{"formula": "sodium yttrium tungsten oxide (NaYW2O8)", "sg": "C2/m", "xc": "HSE", "calculated energy gap [eV]": 5.13}
{"formula": "TaMnRu2 intermetallic", "sg": "Fm-3m", "xc": "r²SCAN", "calculated energy gap [eV]": 0.00}
{"formula": "Sb24BAs7S48", "sg": "Cm", "xc": "r²SCAN", "calculated energy gap [eV]": 1.18}
{"formula": "Mg32Si15Sb", "sg": "Im-3m", "xc": "r2SCANh", "calculated energy gap [eV]": 0.00}
{"formula": "Cd2GeAs4", "sg": "Pnma", "xc": "HSE", "calculated energy gap [eV]": 0.67}
{"formula": "rubidium silver zirconium sulfide (RbAgZrS3)", "sg": "P2_1/m", "xc": "HSE", "calculated energy gap [eV]": 1.68}
{"formula": "MnP-type NiSi", "xc": "HSE", "calculated energy gap [eV]": 0.00, "expt.": "band gap = 0 eV (a metal, no gap)"}
{"formula": "zinc beryllium telluride (ZnBeTe2)", "sg": "P-4m2", "xc": "HSE", "calculated energy gap [eV]": 2.53}